We ran CHGNet 0.3.0 (machine-learned potential) on rhombohedral Cs4CrGeBr12 (No. 166) (-1.5% uniaxial strain parallel to [0001]) and found that its strain energy E_s is 0.312 meV atom⁻¹ and its uniaxial stress (tension positive) is -0.180 GPa.
When trigonal CsRbCu2SbP (No. 164) is calculated with PET-OMat-S (machine-learned potential), the C44 is 10.26 GPa and the Poisson's ratio (Voigt–Reuss–Hill average) is 0.397.
When trigonal Nb4W2Mo3 (No. 164) is calculated with LDA (VWN) (remark: doubtful), the electronic density of states near the Fermi level (within about 0.2 eV) is 0.570 states/eV per atom.
When tetragonal CuGeBi2 (No. 122) is calculated with DFT (r2SCAN), the electronic density of states near the Fermi level (within about 0.2 eV) is 0.451 states/eV per atom.
We ran DFT (PBEsol) on KCu4Bi3 (P4/mmm) and found that its ΔE_f is 0.08 eV atom⁻¹.
When hexagonal ZrCr6Ge6 (No. 191) (-0.75% uniaxial strain parallel to [0001]) is calculated with DFT (r2SCAN), the average Poisson strain is 0.159 %.
When orthorhombic strontium zirconate (No. 63) is calculated with DFT (r2SCAN), the volume per atom is 14.0 A^3/atom. Experimentally, SrZrO3 (Pnma) has a volume of 13.79 Å³/atom (diffraction).
We ran WC on AgAlS2 (P3m1) and found that its ΔE_f is -0.74 eV atom⁻¹.
When tetragonal Co2Pd2SbAs (No. 99) is calculated with BLYP, the electronic density of states near the Fermi level (within about 0.2 eV) is 0.205 states/eV per atom.
When rhombohedral In3BNAs3 (No. 160) is calculated with hybrid DFT (HSE06), the electronic density of states near the Fermi level (within about 0.2 eV) is 0.102 states/eV per atom.
When rhombohedral Pt2NiRu3 (No. 160) (with the lattice vectors of Pt2NiAl3) is calculated with hybrid DFT (HSE06), the computed E_g is 0.00 eV.
When monoclinic C8H18N2Se4 (No. 12) is calculated with r²SCAN+D3(BJ), the ΔE_f is -0.08 eV atom⁻¹.
We ran DFT (r2SCAN) on tetragonal WRu3FeSi5 (No. 99) and found that its volume per atom is 12.3 A^3/atom.
When Rh5Ni3 (I-4m2) (on the lattice of Co5Ni3) is calculated with hybrid DFT (HSE06), the computed E_g is 0.00 eV.
When triclinic FeTeCl7 (No. 1) is calculated with vdW-DF2, the maximum local spin moment is 3.662 μB.
When tetragonal MoCo4Ga3 (No. 139) is calculated with rSCAN, the electronic density of states near the Fermi level (within about 0.2 eV) is 0.364 states/eV per atom, the degree of spin polarisation around E_F is 56.03 % and the maximum local spin moment is 0.924 μB.
When rhombohedral Sn7Pb2Si5 (No. 160) (with the lattice vectors of Sn7Ge2Si5) is calculated with DFT (PBEsol), the computed E_g is 0.00 eV.
We ran hybrid DFT (HSE06) on α-lead dioxide (under an applied pressure of 8 GPa) and found that its computed E_g is 0.55 eV. In experiments on PbO2 (β, P42/mnm) at ambient pressure, the optical gap is 1.7 eV.
When tetragonal Rb3NbO4 (No. 121) (+4.5% biaxial strain parallel to (100)) is calculated with SCAN (remark: doubtful), the harmonic average of the effective mass of holes over crystal directions is 4.351 m_0.
We ran DD-r²SCANH on SrMgS2O8 (R-3) and found that its computed E_g is 10.58 eV.
We ran hybrid DFT (HSE06) on orthorhombic URh2Ga2 (No. 69) and found that its computed E_g is 0.00 eV.
When rhombohedral Sc4NiPt2Pd (No. 166) is calculated with WC, the electronic density of states near the Fermi level (within about 0.2 eV) is 0.671 states/eV per atom.
When monoclinic Cs2Hg2Br2I3Cl (No. 6) (uniaxial ε_[001] = +1.6%, ε_⊥ = 0) is calculated with evGW0@r²SCAN (remark: doubtful: the cell may not be fully relaxed), the computed E_g is 4.23 eV.
We ran HSEsol on tetragonal Ba2AgCd4Al3 (No. 115) (with the lattice vectors of Ba2AgIn4Al3) and found that its computed E_g is 0.00 eV.